Calculated properties

With DFT (PBE), we obtain for Pb2SbTaO6 (Fm-3m) a formation enthalpy of -1.64 eV/atom.

Calculations on Ba$_{2}$TiSnO$_{6}$ (P4/mmm, tetragonal) ((001) biaxial strain, ε = -1%) with CHGNet 0.3.0 (machine-learned potential) yield an elastic strain energy of 2.411 meV atom⁻¹ and an average in-plane stress (tensile positive) of -2.769 GPa.

With GFN1-xTB (tight binding), we obtain for CoNi$_{3}$Si$_{8}$ (Pmmm, orthorhombic) ((001) biaxial strain, ε = +2%) a minimum optical phonon frequency ω$_{min}$ at the Γ point (imaginary modes negative) of -96.93 1/cm.

Calculations on ordered Hf$_{0.5}$Ti$_{0.5}$C (R$\bar{3}$m, rhombohedral) with DFT (PBE) yield a c-axis resistivity scaling figure of merit (ρ$_{0λ}$) of 23.44 10⁻¹⁶ Ω m².

With DFT-LDA, we obtain for Sc$_{2}$MnFeSi$_{2}$ (P$\bar{4}$m2, tetragonal) a magnetic moment of 0.47 μ_B/atom.

With SevenNet-0 (machine-learned potential), we obtain for KLiTa$_{2}$O$_{6}$ (R32, rhombohedral) a minimum optical phonon frequency ω$_{min}$ at the Γ point (imaginary modes negative) of -166.6 1/cm.

With DFT (PBE), we obtain for a sheet of Sn3Se4S2 (-2% uniaxial strain in its plane, at right angles to a shortest lattice vector) a calculated bandgap energy of 0.88 eV.

With HSE06@PBE, we obtain for Ag$_{2}$CO$_{3}$ (C2/m, monoclinic) a calculated minimum direct band gap of 1.882 eV.

With DFT (r2SCAN), we obtain for WTiCN (P2/m, monoclinic) a ρ$_{calc}$ of 10.72 g/cm³, an average nearest-neighbor distance of 2.119 angstrom, an a of 5.095 angstrom, a cell length b of 2.935 angstrom, a lattice constant c of 5.338 angstrom and a β (conventional cell) of 90.84 °.

With PBE+D3(BJ), we obtain for GaSb$_{3}$SeTe$_{5}$ (Pm, monoclinic) (in the InSb$_{3}$SeTe$_{5}$ lattice) (remark: doubtful: the cells may differ in a second way, such as a distortion that only some of them made, so their differences needn't come from the stated change) an average nearest-neighbor distance of 2.889 angstrom and a mean bond length between the Ga site and its 6 nearest neighbours of 2.959 angstrom.

Calculations on a sheet of GeSe (strained -1% along both in-plane axes) with DFT (PBEsol) yield a calculated minimum direct band gap of 0.774 eV.

With WC, we obtain for CuPTe2 (R-3m) a formation enthalpy of 0.15 eV/atom.

Calculations on HgCdSe2 (P3m1) (on the lattice of HgZnSe2) with PET-OMat-S (machine-learned potential) yield a minimum optical phonon frequency ω$_{min}$ at the Γ point (imaginary modes negative) of 13.11 1/cm.

Calculations on CdZnSe2 (P3m1) (on the lattice of CdZnS2) with PBEsol+D3 yield a calculated bandgap energy of 1.24 eV. When unstrained CdZnSe2 (alloy, F-43m) is measured, the band gap is 2.1 eV (experimental value quoted from Adachi's 2009 compilation).

With MACE-MPA-0 (machine-learned potential), we obtain for AuBiP$_{2}$O$_{7}$ (C2, monoclinic) a formation enthalpy of -1.80 eV/atom.

With PBE+D3(BJ), we obtain for pyrite-type FeSe$_{2}$ (remark: doubtful) a D(E) averaged from about 0.4 eV below to about 0.4 eV above E$_{F}$ of 0.167 states/eV per atom.

Calculations on KBiSn2O6 (Amm2) (-1% uniaxial strain along [010]) with DFT-LDA yield a calculated bandgap energy of 0.58 eV.

With DFT-LDA, we obtain for a sheet of InS (uniaxial strain ε$_{yy}$ = +1.6%, y in-plane and ⊥ shortest lattice vector) a calculated minimum direct band gap of 1.924 eV.

Calculations on VSi$_{2}$ (I4/mmm, tetragonal) (in the MoSi$_{2}$ lattice) with DFT (r2SCAN) yield a D(E) averaged from about 0.2 eV below to about 0.2 eV above E$_{F}$ of 0.410 states/eV per atom.

With MACE-MPA-0 (machine-learned potential), we obtain for RuRh$_{2}$CoAl$_{4}$ (P4mm, tetragonal) ((001) plane strained biaxially by -2.25%, remaining dimensions unchanged) an elastic strain energy of 20.74 meV atom⁻¹ and an average in-plane stress (tensile positive) of -11.98 GPa.

Calculations on Na$_{2}$Be$_{2}$O$_{3}$ (P2$_{1}$/c, monoclinic) (+1.12% shear, axes [001] and [010]) with DFT (PBEsol) yield a calculated minimum direct band gap of 4.331 eV.

With r²SCAN+rVV10, we obtain for TiSn$_{2}$S$_{3}$Se$_{3}$ (P3m1, trigonal) ((0001) biaxial strain, ε = +2.4%) (remark: doubtful) an effective mass of electrons of 0.44 mₑ.

Calculations on cubic PbZrO$_{3}$ (Pm$\bar{3}$m, cubic) with DFT (PBE) yield a calculated minimum direct band gap of 2.464 eV.

Calculations on rutile HfO$_{2}$ with DFT (PBE) (remark: without LO-TO splitting) yield a highest-frequency Γ mode without LO–TO splitting of 774 1/cm. In experiments on HfO2 (P21/c), the highest zone-centre phonon is 773 cm⁻¹ (Raman scattering).